{"formula": "perovskite KNiF3", "case": "+2.4% axial strain along [110] at fixed cross-section", "xc": "PBEsol+U", "magnetic moment [μB/atom]": 0.00}
{"formula": "rhombohedral ordered Ta0.75Nb0.25C", "sg": "R-3m", "case": "biaxial ε∥ = -1.5%, (0001) plane", "xc": "PET-MAD-S 1.6 (machine-learned potential)", "strain energy per atom [meV per atom]": 5.397, "⟨σ∥⟩ (tension positive) [GPa]": -5.375}
{"formula": "tetragonal WSi2", "case": "under uniaxial strain of -2% in the [001] direction", "xc": "PBEsol", "remark": "without LO-TO splitting", "highest Γ-point phonon frequency [cm^-1]": 476, "lab value": "WSi2 (I4/mmm): highest zone-centre phonon = 450 cm⁻¹ (film, Raman scattering)"}
{"formula": "CaNi4Sn2", "sg": "I4/mcm", "xc": "PBE", "enthalpy of formation [eV per atom]": -0.34}
{"formula": "rutile FeF2", "sg": "P4_2/mnm", "case": "under uniaxial strain of +1% in the [001] direction", "xc": "SevenNet-0 (machine-learned potential)", "strain energy per atom [meV per atom]": 0.282, "applied uniaxial stress (σ > 0 for tension) [GPa]": 0.699}
{"formula": "GeS", "case": "nanosheet", "xc": "PBEsol", "valence band maximum below the vacuum level [eV]": 4.59}
{"formula": "NaYAsBr", "sg": "R3m", "case": "+1% biaxial strain in the (0001) plane", "xc": "LDA", "ε⊥ (normal to the (0001) plane) [%]": -0.846}
{"formula": "In3Al2As4Sb", "sg": "R3m", "xc": "MACE-MPA-0 (machine-learned potential)", "volume [Å^3/atom]": 28.2}